{"compound": "Al₂GaN₃", "space_group": "P6₃mc", "system": "+0.5% biaxial strain in the (0001) plane", "method": "DFT-HSE06", "theoretical minimum direct band gap [eV]": 4.553, "measured": "Al2GaN3 (alloy, P63mc): band gap = 4.87 eV (film, optical transmittance and reflectance)"}
{"compound": "AsSb3Se2Te4", "space_group": "R3m", "method": "HSE06+D3(BJ)", "theoretical minimum direct band gap [eV]": 0.358}
{"compound": "Au₂ScLuO₆", "space_group": "P2/m", "method": "optB88-vdW", "remark": "doubtful: the gap is so narrow that the bands may be crossed or inverted", "theoretical minimum direct band gap [eV]": 0.454}
{"compound": "Rh₂Ti", "space_group": "Cmmm", "system": "+1% biaxial strain in the (001) plane", "method": "DFT-r2SCAN", "D(E) averaged from about 0.2 eV below to about 0.2 eV above EF [states/eV per atom]": 0.658, "E_strain [meV/atom]": 2.971, "mean biaxial stress (tension positive) [GPa]": 3.146}
{"compound": "Sc₂Se₂Te", "space_group": "Immm", "system": "at 4 GPa", "method": "DFT-HSE06", "theoretical minimum direct band gap [eV]": 1.897}
{"compound": "CsRb2Ir3S6", "space_group": "Cm", "system": "+2% biaxial strain in the (001) plane, other dimensions held", "method": "PET-MAD-S 1.6+D3(BJ) (machine-learned potential)", "lowest zone-center optical phonon frequency (negative if imaginary) [cm⁻¹]": 65.33}
{"compound": "GaY₂P", "space_group": "C2/m", "method": "DFT (LDA)", "D(E) averaged from about 0.4 eV below to about 0.4 eV above EF [states/eV per atom]": 0.498}
{"compound": "MoV₂Te₆", "space_group": "C2/m", "method": "BEEF-vdW", "D(E) averaged from about 0.4 eV below to about 0.4 eV above EF [states/eV per atom]": 0.555}
{"compound": "Pt5Cd", "space_group": "P4/mmm", "method": "DFT-HSE06", "volume [Å³ per atom]": 15.7}
{"compound": "Pt₃BaSi₂", "space_group": "P6/mmm", "method": "DFT (LDA)", "D(E) averaged from about 0.2 eV below to about 0.2 eV above EF [states/eV per atom]": 0.546}
{"compound": "AlHf₂C", "space_group": "R3̄m", "method": "PET-OMAD-S (machine-learned potential)", "formation energy per atom [eV/atom]": -0.71}
{"compound": "Cu₂BeSiS₄", "space_group": "I4̄2m", "method": "DFT-HSE06", "theoretical VBM–CBM gap [eV]": 2.77}
{"compound": "Mo₂Ti₂C₃", "space_group": "I4/mmm", "method": "DFT-r2SCAN", "formation energy per atom [eV/atom]": -0.48}
{"compound": "Cu₃TiS₄", "space_group": "I4̄2m", "method": "DFT-HSE06", "formation energy per atom [eV/atom]": -0.67}
{"compound": "MgAl2Te4", "space_group": "R-3m", "method": "rev-vdW-DF2", "B0 [GPa]": 28}
{"compound": "InZn₂Hf₃", "space_group": "P4/mmm", "method": "DFT (LDA)", "remark": "doubtful: it includes the strain energy of another functional's geometry", "formation energy per atom [eV/atom]": -0.21}
{"compound": "alpha-AuTi", "method": "rev-vdW-DF2", "lowest zone-center optical phonon frequency (negative if imaginary) [cm⁻¹]": 104.2}
{"compound": "SnZn₂CdSr", "space_group": "Imm2", "method": "PET-MAD-S 1.6 (machine-learned potential)", "lowest zone-center optical phonon frequency (negative if imaginary) [cm⁻¹]": 43.58}
{"compound": "Cu₂Nb", "space_group": "I4/mmm", "method": "HSEsol", "volume [Å³ per atom]": 13.5}
{"compound": "Cd₃PClI₂", "space_group": "Pm", "method": "HSE12s", "theoretical minimum direct band gap [eV]": 2.049}
{"compound": "Pt₄Cu", "space_group": "I4/m", "method": "r2SCAN+SOC", "D(E) averaged from about 0.2 eV below to about 0.2 eV above EF [states/eV per atom]": 1.073}
{"compound": "PtSnZrS₆", "space_group": "P3m1", "method": "r2SCAN+D3(BJ)", "remark": "without LO-TO splitting", "highest-frequency Γ mode without LO–TO splitting [cm⁻¹]": 368}
{"compound": "Sb₄S₅", "space_group": "P2₁", "system": "at 1 GPa", "method": "MACE-MPA-0+D3(BJ) (machine-learned potential)", "remark": "doubtful: it relaxed to a cell whose proportions differ from the given one's by over 8%", "lowest zone-center optical phonon frequency (negative if imaginary) [cm⁻¹]": 26.16}
{"compound": "VPbO2", "space_group": "R-3m", "system": "+2% uniaxial strain along [1-100]", "method": "DFT-HSE06", "magnetic moment [μB per atom]": 0.49}